Computed values

- cesium rubidium palladium hydride Cs3RbPd2H8 (space group P-4): DFT (PBEsol) transverse speed of sound in a polycrystal 1.199 km/s, elastic Debye temperature 141.3 K
- monoclinic AlNbO4, under biaxial strain of +2% in the (001) plane: DFT (r2SCAN) lattice constant a 12.38 Å, lattice constant b 3.842 Å, lattice constant c 6.418 Å, density 4.208 g/cm³, mean distance to the nearest neighbour 1.869 Å, shortest distance from O to its first shell of neighbours 1.793 Å; vs lab value: AlNbO4 (C2/m): a = 12.156, b = 3.735, c = 6.489 Å (X-ray powder diffraction, on the paper's own axes)